Simulation summary

When Li2CaBeN2 (space group Pnnm) is calculated with r2SCAN, the energy of formation is -0.9 eV/atom.
When PaMnSi2 (space group P21/m) is calculated with r2SCAN, the energy of formation is -0.5 eV/atom.
When matlockite-type BiOI is calculated with r²SCAN+rVV10, the energy of formation is -1.1 eV/atom.
When Cd2Fe2O5 (space group Ima2) is calculated with r²SCAN+rVV10, the energy of formation is -1.5 eV/atom.
We ran r²SCAN+rVV10 on ZnTaO3F (space group Pc) and found that its energy of formation is -2.8 eV/atom.
We ran r²SCAN+rVV10 on elpasolite Cs2NaLuCl6 (space group Fm-3m) and found that its energy of formation is -2.5 eV/atom. In the lab, it shows a formation enthalpy of -2390 kJ/mol, or -2.48 eV/atom (ideal cryolite (elpasolite), cubic, single crystal, 298 K, solution calorimetry with thermochemical cycle).
We ran r2SCAN on BaZnOS (space group Cmcm) and found that its energy of formation is -2.1 eV/atom.
We ran r2SCAN on Mg3IrO6 (space group R3) and found that its energy of formation is -2.1 eV/atom.
We ran r²SCANh on Cu4Au2O7 (space group C2) and found that its energy of formation is -0.5 eV/atom.
We ran r2SCAN on Y3NiPd2Al3 (space group P-62m) and found that its energy of formation is -0.8 eV/atom.
When rhombohedral GaMo4S8 is calculated with PBE, the energy of formation is -0.8 eV/atom.
We ran r²SCAN+U on Rb2AgCrCl6 (space group P-3m1) and found that its energy of formation is -1.6 eV/atom.